DFT results

According to HSEsol, tetragonal Hf1 Nb1 O8 V1 Zr1 (I-4, tetragonal) (at 6 gigapascals) has a largest local magnetic moment (spin contribution) of 1.848 μ_B.

At the PET-OMAD-S (machine-learned potential) level, orthorhombic C3 Nb1 Zr2 (Immm, orthorhombic) shows a V/N of 12.1 Å3/atom.

According to vdW-DF-cx, orthorhombic Ge1 O6 Pb2 Zr1 (Amm2, orthorhombic) (Amm2-ordered, unlike-pair fraction 50%) has a CBM effective mass of 0.40 m_0.

At the PBE level, 2H-LiNbS2 (P6_3/mmc, hexagonal) (remark: without LO-TO splitting) shows a maximum zone-center phonon frequency (no LO-TO splitting) of 444 cm⁻¹.

According to r²SCAN, CoNiSi2 (Pmc21) (+3% biaxial strain in the (010) plane) has a N(E) within ~0.2 eV of EF of 0.331 states/eV per atom.

At the PET-OMat-S (machine-learned potential) level, GaAlSbBi (P3m1) (-1.5% biaxial strain in the (0001) plane) shows a lowest zone-center optical phonon frequency (negative if imaginary) of 34.48 cm⁻¹.

According to PBE, monoclinic Cd8 S1 Se7 (Pm, monoclinic) (+2.25% [100]/[001] shear strain) has a hole eff. mass (directional harmonic avg.) of 0.222 m_0.

At the PBE+D3(BJ) level, trigonal Hf1 Nb1 S6 Zr1 (P3m1, trigonal) (+2.4% [1-100]/[11-20] shear strain) shows a mean nearest-neighbour distance of 2.512 Å, a shortest center-to-vertex distance in the Hf coordination polyhedron of 2.511 Å and a maximum first-shell Hf–neighbour separation r_max of 2.530 Å.

According to PBE+U, orthorhombic Ge1 O4 Si1 (Cmmm, orthorhombic) (in the SnSiO4 lattice) has a CBM effective mass of 0.19 m_0.

At the PBE level, tetragonal Cl2 Cs1 I1 Pb1 (P4/mmm, tetragonal) shows a V/N of 42.6 Å3/atom.

According to PBE, rhombohedral Bi1 Br1 Ni2 (R-3m, rhombohedral) (at 2 gigapascals) has a lattice parameter a of 3.580 Å, a lattice parameter c of 20.01 Å, a D_calc of 9.109 g/cm³, a mean nearest-neighbour distance of 2.647 Å and a mean distance d_avg of the 6 nearest atoms from the Ni site of 2.656 Å.

At the PET-MAD-S 1.6+D3(BJ) (machine-learned potential) level, monoclinic As1 In3 P1 Sb1 (Cm, monoclinic) shows a lowest zone-center optical phonon frequency (negative if imaginary) of 48.37 cm⁻¹.

According to r²SCAN, hexagonal Ge3 K1 O9 V1 (P-6c2, hexagonal) has a largest local magnetic moment (spin contribution) of 0.000 μ_B.

According to HSE06, Cd4SSeTe2 (P3m1) (P3m1 order with 30% unlike pairs) has a calculated VBM–CBM gap of 0.91 eV.

At the PBE level, tetragonal O6 Pb2 Sn1 Ti1 (I4mm, tetragonal) (at 3 gigapascals) (remark: doubtful: the cell's symmetry or starting geometry may have kept it from a lower structure) shows a V/N of 13.9 Å3/atom.

At the r²SCAN level, cubic Cl5 F3 Mg4 (P-43m, cubic) shows a calculated VBM–CBM gap of 4.29 eV.

At the PBE level, cubic Ce3 Sn1 (Pm-3m, cubic) (in the La3Sn lattice) shows a mean nearest-neighbour distance of 3.571 Å and a mean distance d_avg of the 12 nearest atoms from the Ce site of 3.571 Å.

According to LDA, trigonal Al3 In3 P2 Sb4 (P3m1, trigonal) (at 1 gigapascals) has a calculated VBM–CBM gap of 0.00 eV.

According to PET-MAD-S 1.6 (machine-learned potential), tetragonal Ge1 Si7 (P-4m2, tetragonal) ((001)-plane biaxial strain: -1%) has a lowest zone-center optical phonon frequency (negative if imaginary) of 108.1 cm⁻¹.

At the GLLB-SC level, cubic Ba1 Hf2 O6 Sr1 (Fm-3m, cubic) shows a calculated VBM–CBM gap of 6.73 eV.

According to PBEsol, orthorhombic Bi1 Ca1 I1 (Fmmm, orthorhombic) (at 4 gigapascals) (remark: doubtful) has a N(E) within ~0.2 eV of EF of 0.213 states/eV per atom.

According to PBEsol, a sheet of Se4 Sn1 V1 has a N(E) within ~0.2 eV of EF of 0.473 states/eV per atom.

According to PBEsol, monoclinic Co2 Fe1 Pt1 (P2/m, monoclinic) has a magnetic moment per atom of 1.60 Bohr magnetons per atom.

At the PET-OMat-S (machine-learned potential) level, trigonal Al3 As2 Ga3 N3 P1 (P31m, trigonal) ((0001)-plane biaxial strain: -3.6%) shows a strain energy Es of 22.15 meV per atom and a direction-averaged in-plane stress σip (positive for tension) of -6.189 GPa.

According to GW (G0W0 from PBE), LiHS (Ama2) (+6.75% shear strain between [001] and [010]) has a calculated VBM–CBM gap of 5.78 eV.

According to PBEsol, rhombohedral Ge1 O4 Zr1 (R-3m, rhombohedral) (in the HfZrO4 lattice) has a hole eff. mass (directional harmonic avg.) of 1.000 m_0.

According to revPBE, tetragonal Al1 Cu2 In1 S4 (I-4, tetragonal) (remark: doubtful: it includes the strain energy of another functional's geometry) has an enthalpy of formation of -0.57 eV atom⁻¹.

According to GFN1-xTB (tight binding), orthorhombic Ge1 Si1 (Pmma, orthorhombic) (+1% biaxial strain parallel to (001), zero out-of-plane strain) (remark: without LO-TO splitting) has a maximum zone-center phonon frequency (no LO-TO splitting) of 415 cm⁻¹. Experiment gives Si0.5Ge0.5 (diamond-type random alloy, Fd-3m) a highest zone-centre phonon of 490 cm⁻¹ (film, 300 K, Raman scattering).

According to HSE06, tetragonal O8 Sc1 Si2 Ta1 (I-4m2, tetragonal) ([001] axis strained uniaxially by +1%) has a calculated min. direct gap of 5.460 eV.

At the MACE-MPA-0 (machine-learned potential) level, tetragonal Ba2 Bi1 Nb1 O6 (P4/mmm, tetragonal) shows a lowest zone-center optical phonon frequency (negative if imaginary) of -255.9 cm⁻¹.

According to PBEsol+D3(BJ), rhombohedral Mg1 O6 Zn5 (R3, rhombohedral) (remark: doubtful: it includes the strain energy of another functional's geometry) has an enthalpy of formation of -1.83 eV atom⁻¹.

At the PBE level, tetragonal As1 Fe1 In1 S1 (P4/nmm, tetragonal) shows a N(E) within ~0.2 eV of EF of 0.675 states/eV per atom, a spin polarisation near the Fermi level of -62.03 % and a largest local magnetic moment (spin contribution) of 2.877 μ_B.